Formula; Space group; Case; Theory; Result; expt.
zinc-blende ZnS; -; -1% uniaxial deformation along [110]; PBE+D3; mean electron effective mass 0.18 electron masses; unstrained ZnS (cubic, F-43m): electron mass = 0.34 m_e
Sc₂GaN₃; I4/mmm; lattice fixed to that of Sc₂AlN₃; PBEsol; "mean distance to the nearest neighbour 2.125 Å; mean distance from the Ga site to its 6 nearest neighbours 2.168 Å"; -
antifluorite lithium selenide; -; +1% biaxial strain parallel to (111); PET-OMat-S (machine-learned potential); "energy relative to the unstrained cell 0.902 meV/atom; mean in-plane stress, positive in tension 0.754 GPa"; -
ZrIr₃; Pm3̄m; lattice fixed to that of TiIr₃; vdW-DF2; "elastic constant C44 214.5 GPa; Poisson's ratio (Hill average) 0.285; longitudinal speed of sound in a polycrystal 5.474 km/s; transverse speed of sound in a polycrystal 3.002 km/s; elastic Debye temperature 398.2 K"; -
InAl₂N₃; I4̄m2; -1.5% biaxial strain parallel to (001); PBEsol; volume 11.8 Å³ per atom; -
rutile stannic oxide; P4₂/mnm; starting from orthorhombic Pnnm; PBEsol; volume 12.2 Å³ per atom; volume = 11.92 Å³/atom (diffraction)
HfZrCN; P3m1; -; r2SCAN; "density of states within about 0.2 eV of the Fermi level 0.285 states/eV per atom; mean Fermi velocity 5.603 10⁵ m/s; Drude plasma energy (mean over directions) 4.470 eV; Drude plasma energy (in the basal plane) 3.732 eV; Drude plasma energy (along c) 5.664 eV; resistivity times mean free path, ρλ (mean over directions) 14.38 10⁻¹⁶ Ω m²"; -
hawleyite (cadmium sulphide); -; +1% biaxial strain parallel to (111); PBE0; computed band gap 2.78 eV; unstrained CdS (zincblende, F-43m): band gap = 2.4 eV (300 K, direct)